First-principles data

Task: estimate the DFT-r2SCAN result for Cl substituting for S in Be2STe (I-42d) (1 in 8).
Answer: lattice parameter a 5.285 angstrom, c 10.55 angstrom, average of the 4 shortest interatomic distances from the doping site 2.407 angstrom and ΔV/V (per-atom volumes) 0.978 %

Task: estimate the DFT-r2SCAN result for N substituting for O (site 4 of 4) in BaSr2Ti3O9 (P4/mmm) (11.1% N).
Answer: lattice parameter a 3.943 angstrom, c 11.96 angstrom and ΔV/V (per-atom volumes) 1.239 %

Task: estimate the DFT-r2SCAN result for MgZr₃Pt₂PdAl₂ (Amm2, No. 38).
Answer: lattice parameter a 3.653 angstrom, b 12.41 angstrom, c 7.197 angstrom, density 8.636 g/cm³, mean nearest-neighbour distance 2.679 angstrom and minimum distance between any two atoms 2.547 angstrom

Q: What does DFT-r2SCAN give for a cobalt-on-copper substitution (Co_Cu) in YCuBC (P4/nmm, No. 129) (site fraction 1/8)?
A: The lattice parameter a is 3.576 angstrom, the c is 7.837 angstrom, the average of the 4 shortest interatomic distances from the doping site is 2.063 angstrom and the ΔV/V (per-atom volumes) is -0.537 %.

Task: estimate the DFT-r2SCAN result for Mg₃Hf₂TaN₆ (C2/m, No. 12).
Answer: lattice parameter a 13.66 angstrom, b 3.133 angstrom and c 6.280 angstrom

Q: What does DFT-HSE06 give for LaSnO₂Br (Fmm2, No. 42)?
A: The lattice parameter a is 5.667 angstrom, the b is 17.09 angstrom, the c is 12.36 angstrom, the density is 6.150 g/cm³, the mean nearest-neighbour distance is 2.483 angstrom and the average distance from La to its 4 nearest neighbors is 2.378 angstrom.

Measurements on CrCoPt2 (P4/mmm) find a = 3.819, c = 3.746 Å (diffraction).
Task: estimate the DFT-PBEsol result for CrCoPt₂ (P4/mmm, No. 123) (remark: doubtful).
Answer: lattice parameter a 3.788 angstrom, c 3.684 angstrom, density 15.74 g/cm³, mean nearest-neighbour distance 2.642 angstrom and average distance from Pt to its 12 nearest neighbors 2.654 angstrom

Task: estimate the DFT-r2SCAN result for Zr4NbC5 (I4/mmm).
Answer: lattice parameter a 3.300 angstrom and c 23.27 angstrom

Q: What does DFT-r2SCAN give for Ti₃C₂N (Immm, No. 71)?
A: The lattice parameter a is 3.036 angstrom, the b is 4.288 angstrom, the c is 9.121 angstrom, the density is 5.080 g/cm³, the mean nearest-neighbour distance is 2.141 angstrom and the minimum distance between any two atoms is 2.140 angstrom.

Q: What does DFT-r2SCAN give for a chlorine-on-phosphorus substitution (Cl_P) in chalcopyrite magnesium silicon diphosphide (site fraction 1/32)?
A: The lattice parameter a is 5.717 angstrom, the c is 10.28 angstrom and the ΔV/V (per-atom volumes) is 0.713 %.

Task: estimate the DFT-r2SCAN result for PtAs (P6₃/mmc, No. 194).
Answer: lattice parameter a 3.877 angstrom, c 5.467 angstrom, density 12.60 g/cm³, mean nearest-neighbour distance 2.623 angstrom and minimum distance between any two atoms 2.623 angstrom

Q: What does DFT-r2SCAN give for TiRu₆Si₅ (C2/m, No. 12)?
A: The lattice parameter a is 4.146 angstrom, the b is 12.47 angstrom and the c is 5.865 angstrom.

Task: estimate the DFT-r2SCAN result for AgHg2AlS4 (I-42m).
Answer: lattice parameter a 5.836 angstrom and c 11.06 angstrom

Task: estimate the DFT-r2SCAN result for a cadmium-on-cobalt substitution (Cd_Co) in Co₂ZrSi₂ (I4/mmm, No. 139) (x_Cd = 10%).
Answer: lattice parameter a 3.753 angstrom, c 9.754 angstrom, average of the 4 shortest interatomic distances from the doping site 2.442 angstrom and ΔV/V (per-atom volumes) 3.461 %

Task: estimate the DFT-r2SCAN result for an aluminum-on-cadmium substitution (Al_Cd) in Cu₂CdGeSe₄ (copper cadmium germanium selenide) (Pc, No. 7) (site fraction 1/4).
Answer: lattice parameter a 6.609 angstrom, b 6.941 angstrom, c 10.38 angstrom, average of the 4 shortest interatomic distances from the doping site 2.439 angstrom and ΔV/V (per-atom volumes) -0.587 %

Task: estimate the DFT-HSE06 result for an aluminum-on-gallium substitution (Al_Ga) (site 4 of 4) in Ga₂PAs (Pmc2₁, No. 26) (x_Al = 6.25%).
Answer: lattice parameter a 3.942 angstrom, b 7.888 angstrom, c 11.13 angstrom, average of the 4 shortest interatomic distances from the doping site 2.410 angstrom and ΔV/V (per-atom volumes) 0.033 %

Task: estimate the DFT-r2SCAN result for a mercury-on-gold substitution (Hg_Au) in BaAu₃Ga₂ (P6/mmm, No. 191) (site fraction 1/18).
Answer: lattice parameter a 6.180 angstrom, c 3.968 angstrom, average of the 4 shortest interatomic distances from the doping site 2.812 angstrom and ΔV/V (per-atom volumes) 0.711 %

Q: What does r²SCAN+D3(BJ) give for Sb₂S₂Se (C2/m, No. 12)?
A: The lattice parameter a is 14.63 angstrom, the b is 3.830 angstrom and the c is 9.528 angstrom.

Q: What does DFT-r2SCAN give for Sb substituting for Hg (site 3 of 3) in BeHg3S4 (P1) (1 in 12)?
A: The lattice parameter a is 3.891 angstrom, the b is 7.131 angstrom, the c is 6.957 angstrom, the average of the 4 shortest interatomic distances from the doping site is 2.633 angstrom and the ΔV/V (per-atom volumes) is 1.647 %.

Task: estimate the DFT-PBEsol result for a nickel-on-cobalt substitution (Ni_Co) (site 1 of 2) in G-phase Ti₆Co₇Al₁₆ (site fraction 1/7).
Answer: lattice parameter a 11.67 angstrom, average of the 8 shortest interatomic distances from the doping site 2.417 angstrom and ΔV/V (per-atom volumes) 0.290 %

Experiment gives In2Ge2O7 (C2/m) a = 6.647, b = 8.773, c = 4.918 Å (300 K, X-ray diffraction, on the paper's own axes).
Task: estimate the DFT-r2SCAN result for monoclinic indium digermanate.
Answer: lattice parameter a 6.699 angstrom, b 8.825 angstrom and c 4.944 angstrom

Q: What does DFT-r2SCAN give for a gallium-on-aluminum substitution (Ga_Al) (site 1 of 3) in Pt₂NiAl₃ (P-4m2, No. 115) (site fraction 1/12)?
A: The lattice parameter a is 4.062 angstrom, the c is 5.991 angstrom, the average of the 4 shortest interatomic distances from the doping site is 2.530 angstrom and the ΔV/V (per-atom volumes) is 0.066 %.

Q: What does DFT-HSE06 give for tetragonal perovskite strontium hafnium oxide?
A: The lattice parameter a is 5.746 angstrom and the c is 8.289 angstrom.

Experimentally, Tl2O (R-3m) has a = 3.516, c = 37.67 Å (trigonal).
Q: What does r²SCAN+rVV10 give for Tl₂O (dithallium oxide) (R-3m, No. 166)?
A: The lattice parameter a is 3.503 angstrom and the c is 38.27 angstrom.